First-principles data

According to PBEsol, cubic Ca₆AlFeO₂ (space group #225) has a density of states within about 0.2 eV of the Fermi level of 1.079 states/eV per atom, a spin polarisation near the Fermi level of -71.32 % and a largest spin moment on one atom of 2.695 μB.
At the PBEsol level, BaYFe4O7 (space group I-4) shows a volume of 13.4 Å³ per atom.
At the rVV10 level, monoclinic C₃H₉ClSi (space group #11) (at 1.5 GPa) shows a volume of 9.5 Å³ per atom. Experiment gives C3H9ClSi (P21/m) at ambient pressure a volume of 11.72 Å³/atom (157 K, diffraction).
According to PBEsol, 4BS (Pb₅SO₈) (+2% biaxial strain in the (001) plane) has a lattice constant a of 7.492 Å, a lattice constant b of 11.90 Å, a lattice constant c of 11.38 Å, a density of 7.834 g/cm³, a mean distance to the nearest neighbour of 1.982 Å and a shortest distance from S to its first shell of neighbours of 1.490 Å. Experiment gives Pb5SO8 (P21/c) a = 7.297, b = 11.698, c = 11.498 Å (diffraction, on the paper's own axes). Experiment gives unstrained Pb5SO8 (P21/c) a density of 8.15 g/cm³.
At the r2SCAN level, rhombohedral Sn₈Si₇C (space group #160) (at 2 GPa) shows a volume of 25.1 Å³ per atom.
At the PET-OMat-S (machine-learned potential) level, tetragonal CeRhNiSnSb (space group #129) shows a shear modulus (Hill average) of 36.43 GPa, a Young's modulus (Hill average) of 97.52 GPa, an elastic constant C11 of 142.5 GPa, an elastic constant C12 of 56.79 GPa, an elastic constant C13 of 94.07 GPa and an elastic constant C33 of 142.4 GPa.
According to r2SCAN, Hf2W2N3 (space group Imm2) (-3% biaxial strain in the (010) plane, other dimensions held) has a density of states within about 0.2 eV of the Fermi level of 0.429 states/eV per atom, an energy relative to the unstrained cell of 56.28 meV/atom and a mean in-plane stress, positive in tension of -27.20 GPa.
At the PET-OMat-S (machine-learned potential) level, InGa2 (space group I4/mmm) (+1% biaxial strain in the (001) plane) shows a volume of 22.3 Å³ per atom.
At the mBEEF level, tetragonal Sc₈Si (space group #139) shows a density of states within about 0.2 eV of the Fermi level of 1.630 states/eV per atom.
According to r2SCAN, monoclinic Pd₃Fe₇ (space group #12) (spins alternating (010) planes) has a density of 8.959 g/cm³ and a mean distance to the nearest neighbour of 2.513 Å.
According to WC, orthorhombic Mg₃TeSe₂ (space group #71) has a hole mass (harmonic mean over directions) of 0.464 m_e.
According to HSE06, tetragonal CdCoC₄N₄Se₄ (space group #82) has a computed band gap of 3.42 eV.
At the mTASK level, rhombohedral Sc₂PbZrO₆ (space group #146) shows a computed smallest direct gap of 4.617 eV.
According to HSE06+D3, triclinic C₁₀H₄Cl₂N₂S (space group #2) (at 6 GPa) has a computed smallest direct gap of 1.788 eV.
At the PBEsol+DMFT level, ScMoFe (space group Imma) shows a largest lasting moment of a d shell in the paramagnet of 0.566 μB, a largest instantaneous moment of a d shell of 1.896 μB and a mass enhancement of the quasiparticles of 1.532.
At the PBEsol level, tetragonal CsK₂AsO₄ (space group #121) shows a computed smallest direct gap of 3.523 eV.